Computed values

We ran PBE on monoclinic TiSi3O8 (C2/m) and found that its volume per atom is 8.8 Å3/atom. When monoclinic PtNi2PdGe2Si2 (Pm) is calculated with PBEsol, the ρ is 9.240 g/cc, the mean nearest-neighbor separation is 2.346 Å, the unit-cell edge length a is 5.418 Å, the length of lattice vector b is 3.480 Å, the cell parameter along the c axis is 5.913 Å and the lattice parameter β (conventional cell) is 90.12 degrees. When orthorhombic TiCrO2Br2 (Pmm2) (fixed TiCrO2Cl2 cell) is calculated with vdW-DF-cx+U, the near-Fermi-level density of states (DOS, window half-width ≈ 0.2 eV) is 0.528 states/eV per atom, the spin polarization ratio near the Fermi energy is 100 % and the highest spin moment of any atom is 3.114 μB. When monoclinic K2VF5 (C2/m) is calculated with r2SCAN, the net magnetization is 0.00 Bohr magnetons per atom. When SbGa3Al2N6 (P3m1) is calculated with PBEsol, the ρ is 5.441 g/cc, the mean nearest-neighbor separation is 1.946 Å, the unit-cell edge length a is 3.172 Å, the cell parameter along the c axis is 16.42 Å and the avg. NN distance at the Sb site (4 neighbors) is 2.286 Å. When GeSiO4 (F-43m) (at 5 GPa) is calculated with PBE+SOC, the average electron effective mass is 0.51 mₑ. When tetragonal Sr2ZrRuO6 (I4/m) (+3.6% uniaxial strain parallel to [100]) is calculated with WC, the net magnetization is 0.20 Bohr magnetons per atom. We ran LDA on cubic Fe (Im-3m) (AFM, alternating (110) planes) (remark: doubtful: the cells may differ in a second way, such as a distortion that only some of them made, so their differences needn't come from the stated change) and found that its ρ is 9.637 g/cc and its mean nearest-neighbor separation is 2.387 Å. In the lab, Fe (α, bcc, Im-3m) shows a density of 7.87 g/cm³ (298 K). When tetragonal CaO2 (I4/mmm) is calculated with HSE06@PBE, the calculated energy band gap is 5.11 eV. We ran LDA on zinc-blende AlP (F-43m) (-0.8% biaxial strain in the (001) plane) and found that its mh* (harmonic average over directions) is 0.359 mₑ. When tetragonal TaTe4 (P4/mcc) is calculated with PBE, the elastic tensor component C44 is 12.05 GPa. We ran PBEsol on hexagonal LaCu2 (P6/mmm) (at a pressure of 2 GPa) and found that its volume per atom is 19.0 Å3/atom. When LaCu2 (P6/mmm) at ambient pressure is measured, the volume is 20.76 Å³/atom (diffraction).